Computed values

We ran r2SCAN meta-GGA on Ba4Sb2O in No. 54 and found that its cell volume per atom is 38.8 Å³/atom. Experimentally, Ba4Sb2O (I4/mmm) has a volume of 33.55 Å³/atom (diffraction).

When Lu7HfW11SbO48 in No. 1 is calculated with r2SCAN meta-GGA, the cell volume per atom is 19.9 Å³/atom.

When Ag3VO4 in C2/c is calculated with r2SCAN+rVV10, the cell volume per atom is 14.1 Å³/atom. In the lab, Ag3VO4 (C2/c) shows a volume of 14.55 Å³/atom (153 K, diffraction).

When Hf2Ta2AlC3 in No. 194 is calculated with r2SCAN meta-GGA, the cell volume per atom is 13.4 Å³/atom.

When HgAs2 in P-3m1 is calculated with r2SCAN+rVV10, the cell volume per atom is 26.9 Å³/atom.

When Ca3HgSn2As2Se2 in No. 164 is calculated with r2SCAN+rVV10, the cell volume per atom is 27.0 Å³/atom.

When TaOBr3 in No. 12 is calculated with r2SCAN+rVV10, the cell volume per atom is 25.8 Å³/atom.

When Lu8Si4O19(O2) in P1 is calculated with r2SCAN meta-GGA, the cell volume per atom is 12.5 Å³/atom.

We ran r2SCAN meta-GGA on Cu3Ga2IrO6 in P63/mcm and found that its cell volume per atom is 11.3 Å³/atom.

When BiS2 in No. 11 is calculated with r2SCAN+rVV10, the cell volume per atom is 24.7 Å³/atom.

When Ge3As4O12 in No. 220 is calculated with r2SCAN meta-GGA, the cell volume per atom is 15.2 Å³/atom.

We ran DFT (PBEsol) on ZrZn2Al in No. 123 and found that its cell volume per atom is 16.2 Å³/atom.

We ran r2SCAN+rVV10 on IrNb3Mo2Te8 in P1 and found that its cell volume per atom is 26.5 Å³/atom.

When NiHf4Te3 in No. 129 is calculated with r2SCAN+rVV10, the cell volume per atom is 23.3 Å³/atom.

We ran r2SCAN meta-GGA on Sr2GaNbO6 in No. 87 and found that its cell volume per atom is 12.3 Å³/atom.

We ran r2SCAN+rVV10 on VSbO5 in No. 19 and found that its cell volume per atom is 15.0 Å³/atom.